Simulation summary

Q: What does r2SCAN+rVV10 give for Cs3Sb2 (C2/c)?
A: The mean atomic volume is 48.1 Å³/atom.

Q: What does r2SCAN+U give for NiFe2(PO4)2 (P21)?
A: The mean atomic volume is 11.3 Å³/atom.

Q: What does r2SCAN give for RaSr3Sn4O12 (Amm2)?
A: The mean atomic volume is 13.6 Å³/atom.

Task: estimate the r2SCAN result for Sc2ZrCo (Cmcm).
Answer: mean atomic volume 20.1 Å³/atom

Task: estimate the r2SCAN+rVV10 result for C17H13ClO2 (P21).
Answer: mean atomic volume 9.9 Å³/atom

Task: estimate the r2SCAN result for Ti8FeAg3 (P4/mmm).
Answer: mean atomic volume 16.3 Å³/atom

Q: What does r2SCAN+rVV10 give for C6H8MnN2O4S (Cmcm)?
A: The mean atomic volume is 9.0 Å³/atom.
Experimentally, it has a volume of 9.43 Å³/atom (293 K, diffraction).

Q: What does r2SCAN+rVV10 give for Tl2PbBr2F2 (I4/mmm)?
A: The mean atomic volume is 27.0 Å³/atom.

Task: estimate the r2SCAN result for LaPtAu11 (C2/m).
Answer: mean atomic volume 19.1 Å³/atom

Q: What does r2SCAN give for Li3DyP2 (P-3m1)?
A: The mean atomic volume is 16.0 Å³/atom.

Task: estimate the r2SCAN result for Fr2Np2O7 (C2/m).
Answer: mean atomic volume 20.1 Å³/atom

Task: estimate the r2SCAN result for LiH3F4 (R-3c).
Answer: mean atomic volume 8.1 Å³/atom

Task: estimate the r2SCAN+rVV10 result for Rb2Eu2SbAs (P4mm).
Answer: mean atomic volume 39.8 Å³/atom

Task: estimate the r2SCAN result for Sc2NbSi2 (P4/mbm).
Answer: mean atomic volume 18.1 Å³/atom

Task: estimate the r2SCAN+rVV10 result for Sr6Sb2AsP (P21/c).
Answer: mean atomic volume 36.8 Å³/atom

Task: estimate the r2SCAN result for Tl4Cu3F10 (I4/mmm).
Answer: mean atomic volume 15.1 Å³/atom

Q: What does r2SCAN+rVV10 give for K5CoPoO2 (P4/mmm)?
A: The mean atomic volume is 28.8 Å³/atom.

Q: What does r2SCAN+rVV10 give for Pd2SnTe3 (P-3m1)?
A: The mean atomic volume is 24.3 Å³/atom.

Task: estimate the r2SCAN result for Sc4CoCu2 (Cmmm).
Answer: mean atomic volume 18.4 Å³/atom

Task: estimate the r2SCAN+rVV10 result for CsLiTlSb (R3m).
Answer: mean atomic volume 35.2 Å³/atom

Q: What does r2SCAN+U give for NpAm2O6 (P-3m1)?
A: The mean atomic volume is 13.1 Å³/atom.

Q: What does r2SCAN+rVV10 give for Rb3SbSe4 (Pnma)?
A: The mean atomic volume is 35.7 Å³/atom.

Task: estimate the r2SCAN result for eakerite (Ca2Al2SnSi6O18(OH)2·2H2O).
Answer: mean atomic volume 11.5 Å³/atom

Task: estimate the r2SCAN result for Ag4USe5 (I4/m).
Answer: mean atomic volume 22.3 Å³/atom

Task: estimate the r2SCAN+rVV10 result for C10H10N2O2S (Cc).
Answer: mean atomic volume 10.0 Å³/atom

Task: estimate the r2SCAN+U result for MnIn(BO3)2 (P-1).
Answer: mean atomic volume 9.8 Å³/atom

Q: What does r2SCAN give for Zr2Fe2GeSiC (Cm)?
A: The mean atomic volume is 14.3 Å³/atom.

Task: estimate the r2SCAN result for Hf5ZrRu6 (Cmmm).
Answer: mean atomic volume 16.9 Å³/atom

Task: estimate the r2SCAN+rVV10 result for Cs6CdBr8 (Fm-3m).
Answer: mean atomic volume 47.5 Å³/atom

Task: estimate the r2SCAN result for ScZr2AgN (P4/mmm).
Answer: mean atomic volume 17.6 Å³/atom

Task: estimate the r2SCAN+U result for GdMgFe2O6 (P1).
Answer: mean atomic volume 10.6 Å³/atom

Task: estimate the r2SCAN result for Ni4CuGa3 (P4/mmm).
Answer: mean atomic volume 11.6 Å³/atom